Computed values

Calculations on orthorhombic Ti2NbHfO8 in #47 with revTPSS yield a theoretical band gap of 0.00 eV. With DFT-PBEsol, we obtain for monoclinic ordered Ta1.6Nb0.4C in #12 (+4.5% [100] uniaxial strain, lateral dimensions fixed) a theoretical band gap of 0.00 eV. Calculations on monoclinic ordered Hf0.5Zr0.5O2 in #14 with DFT-PBE yield a theoretical band gap of 3.74 eV. With GW (G₀W₀@PBEsol), we obtain for GaAl3N4 in P3m1 (-0.5% biaxial strain in the (0001) plane) a theoretical band gap of 4.86 eV. As measured, Al0.75Ga0.25N (alloy, wurtzite, P63mc) has a band gap of 5.25 eV (film, 300 K, deep-UV photoluminescence). Calculations on rhombohedral Ni9Mo2Ti in #160 (-0.5% [0001] uniaxial strain) with DFT-PBEsol yield a theoretical band gap of 0.00 eV. With HSE06@PBE, we obtain for tetragonal ordered Cd0.5Zn0.5C2N2S2 in #82 (-1.2% [001] uniaxial strain) a theoretical band gap of 4.77 eV. Calculations on orthorhombic NiHfGe2 in #26 (+1.5% equibiaxial strain in (001)) with RPBE yield a theoretical band gap of 0.00 eV. Calculations on hexagonal ZnPbSe2 in #186 with HSE06@PBE yield a theoretical band gap of 1.21 eV. With HSE06@PBE, we obtain for hexagonal WO3 in #191 (+3% [1-100] uniaxial strain) a theoretical band gap of 2.17 eV. Measurements on WO3 (hexagonal, P6/mmm) find an optical gap of 3.17 eV (nanostructure, hydrothermal nanosheet film grown with 20% ethanol, UV-Vis Tauc plot). With HSE06@PBE, we obtain for cubic ordered Mg0.25Cd0.75O in #215 a theoretical band gap of 1.72 eV. With HSE06@PBE, we obtain for HgPbSSe in P3m1 a theoretical band gap of 0.94 eV. With DFT (LDA), we obtain for cubic ordered Cs0.5Li0.5TaO3 in #225 a theoretical band gap of 2.00 eV. Calculations on 6H-SiC (+0.5% equibiaxial strain in (0001)) with HSE06@PBE yield a theoretical band gap of 2.97 eV. Experimentally, unstrained SiC (6H, P63mc) has a band gap of 3.05 eV (approximate). With DFT (LDA), we obtain for hexagonal SnSSe in #186 a theoretical band gap of 0.37 eV. When SnSSe (alloy, P-3m1) is measured, the band gap is 1.59 eV (nanostructure, diffuse reflectance). With HSE06@PBE, we obtain for trigonal SnCSi2O8 in #156 (P = 3 GPa) a theoretical band gap of 4.92 eV. With GW (G₀W₀@PBEsol), we obtain for orthorhombic TiSiO4 in #65 a theoretical band gap of 2.85 eV. With LDA (VWN), we obtain for WTiP2I2 in P-6m2 a theoretical band gap of 0.00 eV. With HSE06@PBE, we obtain for defect chalcopyrite Ga2HgSe4 (-3% equibiaxial strain in (110)) a theoretical band gap of 1.65 eV. Experiment gives unstrained Ga2HgSe4 (I-4) a band gap of 1.95 eV (single crystal, photoelectric measurements). Calculations on cubic SrSe in #225 ([001]–[110] shear strain: +3.6%) with DFT-r2SCAN yield a theoretical band gap of 2.60 eV. In experiments on unstrained SrSe (Fm-3m), the band gap is 3.81 eV (single crystal, optical spectra). With DFT-PBE, we obtain for tetragonal SnHfSr2O6 in #123 (P = 16 GPa) a theoretical band gap of 3.52 eV. Calculations on orthorhombic GeZnO2 in #65 with DFT-HSE06 yield a theoretical band gap of 1.41 eV. Calculations on tetragonal Nb2LaKO6 in #123 (+1% equibiaxial strain in (100)) with DFT-PBE yield a theoretical band gap of 0.00 eV. Calculations on trigonal ScLaO3 in #156 with B3LYP yield a theoretical band gap of 5.48 eV. As measured, ScLaO3 (Pnma) has a band gap of 6.0 eV (onset of optical conductivity). Calculations on monoclinic ordered Sn0.5Ge0.5F4 in #12 with PBE0 yield a theoretical band gap of 6.31 eV.